Computed values

1. cubic ZnIrBa₂O₆ in Fm3̄m: DFT-PBEsol (remark: not the ground state; doubtful: two programs disagree under PBEsol) density of electronic states g(E) within roughly 0.2 eV on either side of the Fermi level 0.382 states/eV per atom, spin polarization near E_F 36.09 %
2. tetragonal IrSrSi in P4/nmm: HSE12s calculated energy band gap 0.00 eV
3. rhombohedral Mo₄Cr in R3̄m: DFT-PBEsol (remark: without LO-TO splitting) highest Γ-point phonon frequency 252 cm-1
4. Sr2BaGa in P4mm: DFT-HSE06 bulk modulus B 16 GPa
5. tetragonal AlRuMo₂ in P4mm: optB88-vdW density of electronic states g(E) within roughly 0.2 eV on either side of the Fermi level 0.822 states/eV per atom, mean Fermi velocity ⟨v_F⟩ 2.999 10⁵ m/s
6. trigonal AlYSi₂ in P3̄m1: SevenNet-l3i5 (machine-learned potential) min. optical phonon freq. at Γ (imag. as negative) 80.11 cm-1
7. orthorhombic InCuSb in Fmmm: DFT-PBEsol volume 20.2 Å³ per atom
8. In4S2Te3Se in P1, +2% biaxial strain in the (010) plane: SevenNet-0 (machine-learned potential) min. optical phonon freq. at Γ (imag. as negative) 34.50 cm-1
9. BeCdGeO4 in I-4: DFT (LDA) formation energy per atom -2.11 eV atom⁻¹
10. PbB2ZrS3O3 in P1: SevenNet-l3i5 (machine-learned potential) G_VRH 19.48 GPa, Young's modulus (Voigt–Reuss–Hill average) 48.14 GPa, maximum phonon frequency at Γ (simulation cell) 1224 cm-1, enthalpy of mixing ΔH_mix from the R3̄ end members PbB₂ZrO₆ and PbB₂ZrS₆ 6.434 meV per atom, isotropic Poisson ratio (VRH) 0.236, polycrystalline longitudinal elastic wave velocity v_l 3.603 km/s
11. monoclinic ordered Sn₀.₅Si₀.₁₂₅Ge₀.₃₇₅ in Cm, under uniaxial strain of +0.5% in the [001] direction: DFT-r2SCAN E_strained − E_unstrained 0.219 meV per atom, stress along the uniaxial loading direction (positive for tension) 0.498 GPa
12. V2Fe in C2/c, on the lattice of Mn2Fe: vdW-DF-cx density of electronic states g(E) within roughly 0.2 eV on either side of the Fermi level 1.305 states/eV per atom
13. rhombohedral Ge₃Si₁₁ in R3m, +2.4% axial strain along [11̄00] at fixed cross-section: DFT-HSE06 min. optical phonon freq. at Γ (imag. as negative) 56.17 cm-1
14. tetragonal NaO₄Cl in I4̄2m: DFT (LDA) volume 12.0 Å³ per atom; vs experiment: NaO4Cl (Cmcm): volume 13.58 Å³/atom (diffraction)
15. cubic BiNi₄In₄Sb₃ in P4̄3m: LAK (remark: doubtful: it includes the strain energy of another functional's geometry) enthalpy of mixing ΔH_mix from the F4̄3m end members InNiSb and InNiBi 2.711 meV per atom
16. tetragonal Sn₃ZnSr in I4mm: DFT-PBEsol min. optical phonon freq. at Γ (imag. as negative) 41.94 cm-1
17. rhombohedral YNa₂KCl₆ in R3: DFT-r2SCAN static dielectric constant κ 5.6
18. TaAgAl in P4/nmm: DFT-r2SCAN crystallographic density D_x 10.22 g/cm^3, average nearest-neighbor distance ⟨d_NN⟩ 2.759 Å, a-axis length 3.368 Å, c-axis lattice parameter 9.042 Å, average distance from the Ag site to its 10 nearest neighbors 2.898 Å
19. rhombohedral ZnHg₂SnTe₄ in R3m: DFT-r2SCAN hole conductivity effective mass (directional harmonic mean) 0.409 m₀
20. monoclinic Pb₄SSe₂Te in P2/m: BEEF-vdW volume 31.6 Å³ per atom
21. orthorhombic Ni₄Pt₂CoFe in C222: DFT-HSE06 formation energy per atom -0.35 eV atom⁻¹
22. orthorhombic TaNb₃AsBi₃ in Pmm2: HISS calculated energy band gap 0.00 eV
23. rhombohedral YCaS₂ in R3̄m: SCAN (remark: doubtful: it includes the strain energy of another functional's geometry) formation energy per atom -2.39 eV atom⁻¹
24. Ga2Al2BAs5 in R3m, +1% biaxial strain in the (10-10) plane: DFT-HSE06 calculated energy band gap 0.76 eV
25. hexagonal Ga₂Zr in P6/mmm: DFT-PBEsol (remark: doubtful) mean Fermi velocity ⟨v_F⟩ 4.832 10⁵ m/s
26. Ga3Al2AsSb4 in R3m, -0.8% uniaxial strain along [0001]: DFT-r2SCAN calculated energy band gap 0.00 eV
27. In3Ga5P2As6 in R3m, +0.8% biaxial strain in the (0001) plane: DFT-r2SCAN E_strained − E_unstrained 1.400 meV per atom, mean in-plane stress (negative in compression) 1.141 GPa
28. trigonal LuKSe₂ in P3̄m1: r2SCAN+D3(BJ) volume 27.6 Å³ per atom
29. orthorhombic ZrHfP₂S₂ in Imm2: DFT-r2SCAN volume 17.9 Å³ per atom
30. tetragonal Cd₂MgBeTe₄ in P4̄2m, (001) plane strained biaxially by -1.6%: DFT-PBEsol calculated energy band gap 1.51 eV
31. triclinic CuSc₃O₆ in P1̄, (010) plane strained biaxially by +3%: DFT-PBEsol (remark: without LO-TO splitting) highest Γ-point phonon frequency 653 cm-1
32. tetragonal Cu₂BaSiS₄ in I4̄2m: mBJ calculated smallest direct gap 1.822 eV